Simulation summary

## Al₅As₂Sb₃ (space group I4̄m2), +0.5% equibiaxial strain in (001)
PBEsol results
lattice constant a: 4.250 Å
length of lattice vector c: 29.66 Å
mass per unit volume: 4.031 g cm⁻³
mean nearest-neighbor separation: 2.567 Å
shortest Sb–X distance (X in the first shell): 2.644 Å
longest Sb bond length in the first coordination shell: 2.646 Å

## SnZnLi₂Se₄ (space group I4̄), -1% equibiaxial strain in (001)
HSE06 results
computed direct band gap: 2.446 eV
measured: unstrained SnZnLi2Se4 (Pc): band gap = 2.0 eV (powder, diffuse reflectance)

## SnTiCa₂O₆ (space group P4/mmm)
RPBE results
remark: doubtful
electron effective mass m*: 1.92 mₑ

## Hf2ZrTiO8 (space group C222)
PBEsol results
remark: doubtful
directionally averaged hole effective mass (harmonic mean): 2.997 mₑ

## SnGeSiS₆ (space group Cc), -3% equibiaxial strain in (001)
LAK results
electron effective mass m*: 0.64 mₑ

## cotunnite-type CaH₂ (space group Pnma)
PBE+D3(BJ) results
directionally averaged hole effective mass (harmonic mean): 1.792 mₑ

## Sc₄YN₅ (space group I4/m), +1% equibiaxial strain in (110)
PET-MAD-S 1.6 (machine-learned potential) results
lowest ω_opt(Γ) (< 0 if imaginary): 197.5 cm^-1

## Au₈Ni₈Mn₆Si₇ (space group Fm3̄m)
PBE results
lattice constant a: 11.82 Å